Computed values

compound, space group, system, method, remark, result, lab value
BC8 Si, -, -, DFT-PBEsol, -, a 6.604 Å; theoretical density 2.591 g/cc; mean nearest-neighbour (NN) spacing 2.342 Å, "a = 6.636 Å (bc8), density 2.559 g/cm³ (Si-III (gamma), cubic, metastable, after pressure release)"
rhombohedral Zn₅S₂Te₃, "R3m, rhombohedral", -2.25% uniaxial strain along [1-100], DFT-PBEsol, -, strain energy per atom 2.796 meV per atom; longitudinal stress in uniaxial tension (+) or compression (−) -1.631 GPa, -
epsilon-InSe, -, -, GW (G0W0 from PBEsol), -, theoretical band gap 0.84 eV, "band gap 1.31 eV (4 K, near-band-edge photoluminescence peak)"
rhombohedral La₂Au₄AgPb, "R3̄m, rhombohedral", -, optB86b-vdW, -, density of electronic states g(E) within roughly 0.2 eV on either side of the Fermi level 0.403 states/eV per atom, -
alpha-CoSO₄, -, at 4.5 GPa, PET-OMat-S (machine-learned potential), without LO-TO splitting, ω_max(Γ) 1172 1/cm, -
monoclinic CoPdGe₂, "P2₁, monoclinic", "-3% biaxial strain in the (001) plane, other dimensions held", DFT-PBE, -, density of electronic states g(E) within roughly 0.2 eV on either side of the Fermi level 0.510 states/eV per atom, -
rhombohedral Ba₂HgB₂O₆, "R3̄m, rhombohedral", -, DFT-PBE, -, volume 14.7 Å^3/atom, -
cubic PtSnS, "P2₁3, cubic", +1.12% shear strain between [110] and [001], DFT-PBEsol, doubtful, directionally averaged hole effective mass (harmonic mean) 0.345 mₑ, -
MgZnO2, P3m1, -, WC, -, theoretical band gap 1.71 eV, "MgZnO2 (alloy, P63mc): band gap 4.5 eV (film)"
tetragonal Au₂ZnSiS₄, "I4̄2m, tetragonal", at 2 GPa, DFT-r2SCAN, -, relative volume variation -2.367 %, -
rhombohedral SrSc₂TiO₆, "R32, rhombohedral", -, rSCAN, -, me* 1.13 mₑ, -
BiSbTe3, -, sheet, DFT-PBEsol, -, electron affinity (EA) 4.29 eV, -